We ran r²SCAN on CoSn-type iron monostannide (10-10) and found that its work function is 4.32 eV. Experiment gives FeSn (hexagonal kagome (alternating Fe3Sn and Sn2 layers), P6/mmm) a work function of 4.1 eV (film, (0001) face, secondary electron cut-off photoemission).
We ran r²SCAN on Al1 Fe7 (20-3) in #12 and found that its work function is 3.76 eV.
When the (010) surface of Ba5Ta2W2O13 in Cmcm is calculated with r²SCAN, the work function is 1.87 eV.
We ran r²SCAN on Hf1 Zn3 (111) in #225 and found that its work function is 4.59 eV.
We ran r²SCAN on Cd7 Cr22 S40 (10-1) in #5 and found that its work function is 5.40 eV.
When B1 C2 Os2 Sc1 (10-11) in #194 is calculated with r²SCAN, the work function is 4.34 eV.
When A15 triniobium aluminide (211) in #223 is calculated with GGA-PBEsol, the work function is 4.00 eV.
We ran r²SCAN on orthorhombic iron tetraboride (101) and found that its work function is 4.83 eV.
We ran r²SCAN on Pt2 Sc1 Sn1 (110) in #225 and found that its work function is 4.15 eV.
When the (10-1) surface of MnPd in P21/c is calculated with r²SCAN, the work function is 4.45 eV.
When Tc1 W4 (01-15) in #166 is calculated with r²SCAN, the work function is 4.86 eV.
We ran r²SCAN on Co2 Rh1 (311) in #227 and found that its work function is 4.63 eV.
When the (001) surface of NiP in Pbca (no spin) is calculated with r²SCAN, the work function is 5.19 eV.
When Co2 Si1 Ti1 (110) in #225 is calculated with r²SCAN, the work function is 4.37 eV.
When C1 Ca1 N2 Ti2 (01-12) in #164 is calculated with r²SCAN, the work function is 3.22 eV.
We ran r²SCAN on Ni2 Te2 Tl1 (001) in #139 and found that its work function is 3.27 eV.
When Ir3 Pt3 Zr2 (112) in #47 is calculated with GGA-PBEsol, the work function is 5.02 eV.
We ran r²SCAN on Co9 Ti1 V2 (20-21) in #164 and found that its work function is 4.93 eV.
When the (101) surface of CoAs2 in Pnnm (no spin) is calculated with r²SCAN, the work function is 4.99 eV.
When N4 Y3 Zr2 (01-14) in #164 is calculated with r²SCAN+rVV10, the work function is 2.36 eV.
We ran r²SCAN on Be3 Co2 Ru1 (112) in #12 and found that its work function is 4.39 eV.
We ran r²SCAN on Mn2 Pd1 Pt1 (201) in #65 and found that its work function is 4.30 eV.
We ran r²SCAN on the (111) surface of Mn2Al3 in P4132 and found that its work function is 4.31 eV.
We ran r²SCAN on the (210) surface of MgNiAs in Pnma (no spin) and found that its work function is 4.25 eV.